{"formula": "PtO₂", "sg": "Pa3̄", "xc": "DFT (r2SCAN)", "mean atomic volume [A^3/atom]": 10}
{"formula": "Ba₆In₂O₈(O₂)", "sg": "I4/m", "xc": "DFT (r2SCAN)", "mean atomic volume [A^3/atom]": 19}
{"formula": "Na₃Zn₄InF₁₂", "sg": "R3", "xc": "r2SCAN+rVV10", "mean atomic volume [A^3/atom]": 12}
{"formula": "AlHf2TaO8", "sg": "P2", "xc": "DFT (r2SCAN)", "mean atomic volume [A^3/atom]": 11}
{"formula": "LuPt₂In", "sg": "P6₃/mmc", "xc": "DFT (r2SCAN)", "mean atomic volume [A^3/atom]": 20}
{"formula": "K3Au", "sg": "Cmcm", "xc": "r2SCAN+rVV10", "mean atomic volume [A^3/atom]": 46}
{"formula": "BaPb₂F₆", "sg": "I4/mmm", "xc": "hybrid DFT (HSE06)", "mean atomic volume [A^3/atom]": 18}
{"formula": "Ba2InAlO5", "sg": "P63/mmc", "measured": "volume 15.78 Å³/atom (diffraction)", "xc": "hybrid DFT (HSE06)", "mean atomic volume [A^3/atom]": 16}
{"formula": "Sc2Hf2Zr3NbN8", "sg": "Cmmm", "xc": "DFT (LDA)", "mean atomic volume [A^3/atom]": 11}
{"formula": "Nb₁₀S₁₈F₃", "sg": "P3m1", "xc": "r2SCAN+rVV10", "mean atomic volume [A^3/atom]": 23}
{"formula": "Ba2InSbSe5", "sg": "Cmc21", "measured": "volume 29.56 Å³/atom (153 K, diffraction)", "xc": "r2SCAN+rVV10", "mean atomic volume [A^3/atom]": 30}
{"formula": "Ga₂O₃", "sg": "P6₁", "measured": "Ga2O3 (C2/m): volume 10.44 Å³/atom (273 K, diffraction)", "xc": "DFT (r2SCAN)", "mean atomic volume [A^3/atom]": 13}
{"formula": "Au", "sg": "Fm3̄m", "measured": "volume 16.88 Å³/atom (293 K, diffraction)", "xc": "r2SCAN+rVV10", "mean atomic volume [A^3/atom]": 17}
{"formula": "CdIn₂SnP₄", "sg": "I4̄2m", "xc": "r2SCAN+rVV10", "mean atomic volume [A^3/atom]": 25}
{"formula": "K₂Sr₂NiAs₂S₂", "sg": "Cmcm", "xc": "DFT (r2SCAN)", "mean atomic volume [A^3/atom]": 29}
{"formula": "Ni2Pt", "sg": "P2/m", "xc": "DFT (r2SCAN)", "mean atomic volume [A^3/atom]": 12}